Computed values

crystal, symmetry, system, theory, remark, result, experiment
Ho3RhO6, R-3, -, DFT-r2SCAN, -, shear modulus 54 GPa; Young's modulus 146 GPa, -
Ba3SnO4, Pmn21, -, "derived from HSE06, and from the study of self-trapping (r²SCAN, with the carrier's self-interaction removed), with any spin-orbit correction", -, "computed band gap, with any spin-orbit shift, less the depth of the self-trapped hole's level 1.18 eV", -
Ba4InI3, No. 13, (121) surface plane, r²SCAN+rVV10, perhaps lowered by a distortion, surface energy 0.33 J/m², -
TaRuB, No. 51, (001) surface plane, DFT-r2SCAN, -, surface energy 3.17 J/m², -
Li10Zn4O9, No. 137, -, DFT-HSE06, -, computed band gap 4.14 eV, -
TiTaSe4, P2/m, -, r²SCAN+D4, -, volume 22.4 Å³ per atom, -
BaIn4, No. 139, -, r²SCAN+rVV10, -, net magnetic moment 0.00 μB per atom, -
Mn5Ga2Si, Cmcm, (100) surface, DFT-r2SCAN, -, work function 4.67 eV, -
Hf7Te, No. 225, -, DFT-r2SCAN, -, share of the equilibrium shape on {100} 22.2 %, -
Zr3Te2S4, P3m1, -, DFT-HSE06, -, computed band gap 0.08 eV, -
orthorhombic molybdenum monoboride, -, -, "r²SCAN, at 300 K with vibrations", -, volume at 300 K with vibrations by r2SCAN 10.39 Å³ per atom, MoB (I41/amd): volume = 10.23 Å³/atom (diffraction)
Bi2Os2O7 pyrochlore, -, no spin, DFT-r2SCAN, -, formation energy -1.13 eV per atom, -
Mn3Co4Si, No. 139, -, DFT-r2SCAN, -, root-mean-square Fermi velocity 2.47 10⁵ m/s; plasma frequency along a 2.77 eV; plasma frequency along b 2.77 eV; plasma frequency along c 2.94 eV, -
GaHf3N2, No. 194, (10-10) surface plane, the study of adsorption in HSE06+D4 (starting from r²SCAN's structures), -, adsorption energy of H by HSE06+D4 -0.72 eV, -
TiMn15Ni16, No. 225, -, DFT-r2SCAN, -, computed band gap 0.00 eV, -
Sb(N3)3, P-1, (011) surface, r²SCAN+rVV10, -, surface energy 0.27 J/m², -